Calculated properties

[TM] Ti2IrGe5 in No. 21: formation enthalpy = -0.4 eV per atom
[PBEsol] Zn3CoN in No. 123, +1% uniaxial strain along [001] (remark: without LO-TO splitting): highest phonon wavenumber at q = 0 (without LO–TO splitting) = 716 cm⁻¹
[rVV10] In2Ga2S3Se in No. 160: electron effective mass m* = 0.10 m_e
[HSE06] YCuS2 in No. 166: theoretical E_g = 3.0 eV
[BEEF-vdW] TiOsIn2 in F-43m: average volume per atom = 18 Å^3/atom
[PBEsol] BaIn2Ga2 in No. 139, at 2 GPa: DOS within ~0.2 eV of E_F = 0.224 states/eV per atom
[PET-OMAD-S (machine-learned potential)] V4W in No. 166, at 12 GPa: average volume per atom = 13 Å^3/atom
[PBEsol] Na2Be2AsP in No. 74: hole effective mass (harmonic mean over directions) = 0.317 m_e, G_H = 34.84 GPa, isotropic Young's modulus in the Voigt–Reuss–Hill (VRH) scheme = 84.56 GPa, maximum phonon frequency at Γ (simulation cell) = 568.9 cm⁻¹, NaBeP–NaBeAs mixing energy (P4/nmm endmembers as reference) = 1.074 meV per atom, Poisson's ratio from the Hill-averaged bulk and shear moduli = 0.213
[MACE-MPA-0 (machine-learned potential)] Pd3Ni3Ge2Si in No. 189: average volume per atom = 13 Å^3/atom
[r²SCAN] Mg3La in No. 221: average volume per atom = 28 Å^3/atom [observed: Mg3La (Fm-3m): volume 26.16 Å³/atom (diffraction)]
[r²SCAN] In2AlN3 in No. 164, at 6 GPa: average volume per atom = 11 Å^3/atom
[r2SCAN0] ordered In0.5Ga0.5N in No. 160: theoretical minimum direct band gap = 2.171 eV [observed: In0.5Ga0.5N (alloy, wurtzite, P63mc): band gap 1.75 eV (film, 295 K, optical absorption)]
[MS-PBEl] AlB3As4 in No. 160, at 20 GPa: DOS within ~0.2 eV of E_F = 0.107 states/eV per atom
[PET-OMAD-S (machine-learned potential)] LaLu3S4TeSe in No. 1: average volume per atom = 28 Å^3/atom
[HSE06] La2C2N4ClF in No. 6: formation enthalpy = -1.5 eV per atom
[r²SCAN] LiCaScF6 in No. 174: lowest optical-branch frequency at the BZ center (negative for an imaginary mode) = -141.4 cm⁻¹, mean electronic dielectric constant ε_∞ = 2.476, static refractive index n(0) averaged over directions = 1.573, Δn (n_e − n_o) = 0.039